## Nb3Au2 (I4/mmm), (001) biaxial strain, ε = +1%
PET-OMAD-S (machine-learned potential) results
average volume per atom: 17.4 Å³ per atom
lab value: unstrained Nb3Au2 (I4/mmm): volume 17.34 Å³/atom (diffraction)

## SiO2 (P6322)
HSE06 results
calculated energy gap: 7.27 eV
lab value: SiO2 (phase not stated): band gap 9.0 eV (300 K)

## hcp ruthenium (P6_3/mmc), (0001) biaxial strain, ε = -0.8%
HSE06 results
average volume per atom: 13.1 Å³ per atom
lab value: unstrained Ru (P63/mmc): volume 13.57 Å³/atom (diffraction)

## NbRu2Fe (P4/mmm)
SevenNet-0 (machine-learned potential) results
formation energy: -0.15 eV per atom

## PdAuSn6 (R-3)
HSE12 results
calculated energy gap: 0.00 eV

## La2PbHfO6 (R3), in the La2PbTiO6 lattice
PBEsol results
lowest photon energy hν with α ≥ 10 μm⁻¹: 3.267 eV
reflectivity at 589 nm: 18.00 %
real part of the complex refractive index at 589 nm: 2.474
imaginary part of the refractive index at 589 nm: 0.000
real part of the complex refractive index at 193 nm: 2.322
imaginary part of the refractive index at 193 nm: 1.500

## Hf2Al2NbN5 (R-3m)
PET-OMat-S (machine-learned potential) results
Hill shear modulus: 122.7 GPa
polycrystalline Young's modulus (Hill): 314.7 GPa
elastic constant C11: 367.8 GPa
elastic constant C12: 161.3 GPa
elastic constant C13: 170.5 GPa
elastic constant C33: 442.1 GPa

## BeMnS2 (I-42d)
PBEsol results
total magnetic moment per atom: 0.00 μ_B/atom

## Nb5TaC3N3 (P3m1)
HSE06 results
remark: doubtful: it includes the strain energy of another functional's geometry
formation energy: -0.81 eV per atom

## LaPtSbO6 (P312)
SCAN results
remark: doubtful
hole eff. mass (directional harmonic avg.): 2.163 m_e

## Ba2Pd4As3Sb (P-4m2)
r2SCAN+SOC results
density of states within about 0.2 eV of the Fermi energy: 0.559 states/eV per atom

## ScFeC2 (P4/nmm)
PBEsol results
total magnetic moment per atom: 0.19 μ_B/atom

## FeSn4 (P4/mcc), (001) biaxial strain, ε = +1.5%
r²SCAN results
remark: doubtful
density of states within about 0.2 eV of the Fermi energy: 0.448 states/eV per atom
strain energy: 6.206 meV atom⁻¹
average in-plane normal stress (+ tensile, − compressive): 2.818 GPa

## C2N2Se3 (Pnma)
MS-PBEl results
hole eff. mass (directional harmonic avg.): 1.355 m_e

## Sr2CoH5 (I4mm)
PBE0 results
calculated smallest direct gap: 1.777 eV

## Pt8Ag (I4/mmm)
SevenNet-0 (machine-learned potential) results
formation energy: 0.06 eV per atom

## SnSe (tin monoselenide) (P2_1/m), uniaxial strain ε = -2% along [100]
SOGGA results
remark: doubtful
average electron effective mass: 0.20 m_e

## Sc2Nb2Fe2SiGe3 (Cm), (100) biaxial strain, ε = +0.75%
r²SCAN results
cell parameter a: 9.926 angstrom
b: 3.841 angstrom
lattice parameter c: 9.494 angstrom
density: 6.594 g/cm3
avg. NN distance rNN: 2.451 angstrom
minimum first-shell distance around Si: 2.239 angstrom

## Fr2NiF6 (Fm-3m), +1.5% biaxial strain in the (001) plane, other dimensions held
BEEF-vdW results
remark: doubtful
average electron effective mass: 4.95 m_e

## ZrCu3S4 (P-43m)
PBEsol results
average volume per atom: 20.5 Å³ per atom

## CoCuAl (I4mm)
PBEsol results
average volume per atom: 11.6 Å³ per atom

## ScBN2 (P2_1/m)
rev-vdW-DF2 results
average volume per atom: 9.9 Å³ per atom

## MnFe2Al3 (Cmmm), under an applied pressure of 8 GPa
WC results
density of states within about 0.2 eV of the Fermi energy: 0.930 states/eV per atom
degree of spin polarisation around EF: -67.83 %
maximum local spin moment: 2.005 μB

## In2Al5P7 (R3m)
HSE06 results
formation energy: -0.59 eV per atom